Computed values

According to PBE, Ge3Si3N8 (space group Imm2) has a computed widest gap near the Fermi level of 2.106 eV and a computed gap between filled and empty levels of 2.106 eV.
At the MACE-MPA-0 (machine-learned potential) level, the (110) surface of pyrite-type IrO2 (5.2 Å film) (remark: doubtful: the cells may differ in a second way, such as a distortion that only some of them made, so their differences needn't come from the stated change) shows a surface energy of 1.7 J/m².
At the r2SCAN level, a neutral Al monovacancy (V_{Al}) in Ti4AlC2As (space group #187) (32-atom cell) shows a density of states within about 0.4 eV of the Fermi level of 0.553 states/eV per atom.
At the r2SCAN level, the (001) surface of SrRuO3 (space group Pnma) (5.5 Å film) (remark: doubtful: it includes the strain energy of another functional's geometry) shows a surface energy of 1.2 J/m².
At the LDA level, a Br-for-Se substitution (Br_{Se}) in strontium magnesium selenide (SrMgSe2) (space group #166) (under -1.5% of biaxial strain in the (0001) plane ({111} on the underlying cubic axes), 25% Br) (remark: doubtful) shows a net spin moment of the cell of 0.103 μB and a largest spin moment on one atom of 0.060 μB.
At the PBE level, a Cd-for-Al substitution (Cd_{Al}) in indium gallium aluminum antimonide (In2Ga2AlSb5) (space group #160) (1 in 4) shows a computed gap between filled and empty levels of 0.000 eV.
At the PW91+SOC level, a 2D slab of Mo3WSe2Te6 (remark: doubtful: it includes the strain energy of another functional's geometry) shows an energy of formation of -0.2 eV per atom.
According to SevenNet-l3i5 (machine-learned potential), SnSiO4 (space group Pmn21) has an energy of formation of -2.0 eV per atom.
According to PBEsol, neutral antisite C on the N sublattice (C_{N}) in NbWCN (space group #25) (32-atom cell, from the pure elements) has a defect formation energy of 1.4 eV.
According to r2SCAN, zinc-blende CdTe has a volume of 35 Å³ per atom. In the lab, CdTe (F-43m) shows a volume of 34.01 Å³/atom (diffraction).
According to PBE+D3(BJ), a sheet of LaI2 (space group I4/mmm) (2 layers) has a density of states within about 0.2 eV of the Fermi level of 0.381 states/eV per atom.
According to PET-MAD-S 1.6+D3(BJ) (machine-learned potential), Al2SeS (space group Pmn21) has an energy of formation of -0.9 eV per atom.